First-principles data

[r2SCAN meta-GGA] RuSi in Pm-3m: a = 2.913 Å; vs expt.: a = 2.913 Å (powder)
[DFT (PBEsol)] rs-GaN with 4.17 cation% Zn and 4.17 cation% Ti, fully relaxed Ga44Zn2Ti2N48 supercell, one special quasi-random structure (remark: not checked against measurements): lattice constant a = 4.227 Å
[DFT-LDA] AlN (wurtzite), Mg content 16.7% and Ta content 8.33% of cation sites, fully relaxed Al36Mg8Ta4N48 supercell, one special quasi-random structure (remark: not checked against measurements): lattice constant a = 3.163 Å, lattice parameter c = 4.986 Å
[DFT (PBEsol)] RP Sr4Ti3O10, (001) film clamped to the lattice of SrVO3, space group Cmce, the ideal Ruddlesden-Popper cell's axes a ≤ b (remark: not checked against measurements): a = 3.811 Å, b lattice parameter = 3.811 Å, c = 28.472 Å, formula unit volume Vfu = 206.71 Å3, average M–X–M angle between connected octahedra = 171.1 deg
[DFT (PBEsol)] 8-formula-unit anatase TiO2 cell containing 2 P_Ti and 2 N_O, relaxed to zero stress, lowest-energy configuration sampled, SG P21, axes as in ideal anatase, a ≤ b (remark: not checked against measurements): a = 3.724 Å, b lattice parameter = 3.724 Å, c = 9.942 Å, formula unit volume Vfu = 34.23 Å3, largest absolute difference between a cell angle and 90° = 4.6 deg
[r²SCAN+rVV10] Pca2_1 Hf0.5Zr0.5O2:Sn with 6.25% Sn on the cation sublattice and 1.56% uncompensated O vacancies on the O sublattice, fully relaxed Hf15Zr15Sn2O63 supercell, one special quasi-random structure (remark: not checked against measurements): lattice constant a = 5.264 Å, unit-cell parameter b = 5.029 Å, lattice parameter c = 5.073 Å
[DFT-LDA] rutile TiO2 with 1 Dy for Ti and 1 Ta for Ti in 8 formula units, lowest arrangement found, stress-free, space group Cm, the ideal rutile cell's axes a ≤ b (remark: not checked against measurements; its symmetry isn't settled): a = 4.652 Å, b lattice parameter = 4.652 Å, c = 3.004 Å, formula unit volume Vfu = 32.50 Å3, largest absolute difference between a cell angle and 90° = 1.6 deg
[r²SCAN+rVV10] AlN (wurtzite), In content 12.5% and La content 12.5% of cation sites, fully relaxed Al36In6La6N48 supercell, one special quasi-random structure (remark: not checked against measurements): lattice constant a = 3.261 Å, lattice parameter c = 5.212 Å
[r²SCAN+rVV10] zb-Al0.75Sc0.25N:Lu with Lu on 12.5% of cation sites, fully relaxed Al30Sc12Lu6N48 supercell, one special quasi-random structure (remark: not checked against measurements): lattice constant a = 4.578 Å
[r²SCAN+rVV10] zinc blende GaN doped with Hf on 6.25% of cation sites, charge-compensated by cation vacancies on 2.08% of cation sites, fully relaxed Ga44Hf3N48 supercell, one special quasi-random structure (remark: not checked against measurements): lattice constant a = 4.519 Å
[DFT (PBEsol)] perovskite SrTiO3 with 3 Y for Sr and 3 Al for Ti in 8 formula units, one quasi-random cell, stress-free, space group P1, pseudocubic axes a ≤ b ≤ c (remark: not checked against measurements): a = 3.807 Å, b lattice parameter = 3.810 Å, c = 3.825 Å, formula unit volume Vfu = 55.48 Å3, average M–X–M angle between connected octahedra = 160.5 deg, largest absolute difference between a cell angle and 90° = 0.2 deg
[r2SCAN meta-GGA] wurtzite Al0.67Sc0.33N with Y on 8.33% of the cation sites, stress-free, one quasi-random Al28Sc16Y4N48 cell (remark: not checked against measurements): lattice constant a = 3.329 Å, lattice parameter c = 5.043 Å
[DFT-LDA] cubic rocksalt (B1) Al0.67Sc0.33N with 16.7% gadolinium substitution on the cation sublattice, fully relaxed Al24Sc16Gd8N48 supercell, one special quasi-random structure (remark: not checked against measurements): lattice constant a = 4.361 Å
[DFT (PBEsol)] planar-constrained hexagonal h-GaN with 16.7% of the cations replaced by La, pinned to the wurtzite polymorph's (0001) surface mesh, biaxial in-plane strain of -3%, cation disorder from a single Ga40La8N48 SQS (remark: not checked against measurements): lattice constant a = 3.217 Å, lattice parameter c = 6.251 Å
[r²SCAN+rVV10] Ca,O-codoped wurtzite Al0.67Sc0.33N with 4.17% of the cation sites occupied by Ca and 4.17% of the anion sites by O, fully relaxed Al30Sc16Ca2N46O2 supercell, one special quasi-random structure (remark: not checked against measurements): lattice constant a = 3.303 Å, lattice parameter c = 4.952 Å
[DFT-LDA] zinc blende ZnO with Ca on 8.33% of the cation sites, stress-free, one quasi-random Zn44Ca4O48 cell (remark: not checked against measurements): lattice constant a = 4.536 Å